Crystal & Symmetry & experiment & Method & Volume [Å³/atom] \\
\hline
Nb2O5 & P2/m & Nb2O5 (C2/c): volume 11.91 Å³/atom (diffraction) & PBEsol & 13.7 \\
rhombohedral La2S6W & R-3, #148 & - & PBE & 22.4 \\